{"compound": "KRb2AsF6", "space_group": "Fm-3m", "method": "SCAN", "calculated band gap [eV]": 4.96}
{"compound": "In4NPAs2", "space_group": "R3m", "system": "(11-20) surface, 10.2 Å film", "method": "r²SCAN", "calculated band gap [eV]": 0.60}
{"compound": "Hf4ScN5(001) surface", "space_group": "I4/m", "system": "9.0 Å film", "method": "PBE", "calculated band gap [eV]": 0.00}
{"compound": "hcp Co(0001) surface", "system": "18.1 Å film", "method": "PW91", "calculated band gap [eV]": 0.00, "expt.": "bulk Co (P63/mmc): band gap = 0 eV (a metal, no gap)"}
{"compound": "CsCl-type ZnTi", "method": "WC", "calculated band gap [eV]": 0.00}
{"compound": "ScGe", "space_group": "Cmcm", "method": "PBE", "calculated band gap [eV]": 0.00}
{"compound": "GaS", "space_group": "R-3m", "system": "freestanding sheet, 2 layers", "method": "HSE06@PBE", "calculated band gap [eV]": 2.95, "expt.": "GaS (3-layer polytype, R-3m): band gap = 2.55 eV (film, room-temperature photoluminescence)"}
{"compound": "GaInAl2P4", "space_group": "P-42m", "method": "HSE06@PBE", "calculated band gap [eV]": 2.32}
{"compound": "VSn3O8", "space_group": "Immm", "method": "HSEsol", "calculated band gap [eV]": 2.96}
{"compound": "AlGaN2", "space_group": "P3m1", "method": "HSE06@PBE", "calculated band gap [eV]": 4.22}
{"compound": "Ni3CoO6", "space_group": "R3", "method": "r²SCAN", "calculated band gap [eV]": 0.00}
{"compound": "Ga2NAs(100) surface", "space_group": "Pmn21", "system": "7.1 Å film", "method": "PBEsol", "calculated band gap [eV]": 1.26}
{"compound": "PdLi2O2(010) surface", "space_group": "Immm", "system": "3.8 Å film", "method": "r²SCAN", "calculated band gap [eV]": 1.76}
{"compound": "InCuSe2(100) surface", "space_group": "Pmn21", "system": "4.1 Å film", "method": "HSE06", "calculated band gap [eV]": 1.36, "expt.": "bulk InCuSe2 (I-42d): band gap = 1.0 eV"}
{"compound": "Nb2Se3S", "system": "freestanding sheet", "method": "rSCAN", "calculated band gap [eV]": 0.00}
{"compound": "CoBr3", "space_group": "P63/mcm", "method": "LDA", "calculated band gap [eV]": 0.56}